Calculated properties

Crystal & Space group & Case & Functional & Remark & Calculated smallest direct gap [eV] & experimental value \\
\hline
In2AlN3 & P-3m1 & at a pressure of 4 GPa & HSE06@PBE & - & 2.112 & - \\
Ga3Al3N4P2 & Cm & - & LAK & - & 0.602 & - \\
pyrochlore Yb2Ti2O7 & - & - & mBJ & 4f levels left out & 3.823 & - \\
AlSb & F-43m & +1.6% biaxial strain in the (001) plane & GGA-PBE & - & 1.295 & unstrained AlSb (zincblende, F-43m): smallest direct gap = 2.3 eV (295 K, critical point E0, electroreflectance) \\
MgSiO3 & R3c & +2.4% biaxial strain in the (0001) plane, other dimensions held & PBE0@PBE & - & 6.980 & unstrained MgSiO3 (enstatite, Pbca): band gap = 8.8 eV (300 K, normal-incidence specular reflectance) \\
GeTi2O6 & C222 & - & vdW-DF-C09 & - & 3.761 & - \\
4H-SiC & P63mc & initial space group P63mc & GGA-PBE & - & 3.357 & SiC (cubic, F-43m): smallest direct gap = 6.0 eV (300 K) \\
TiO2 & Fd-3m & - & HSE06 & - & 4.965 & TiO2 (anatase, I41/amd): smallest direct gap = 3.98 eV (experiment quoted from earlier work) \\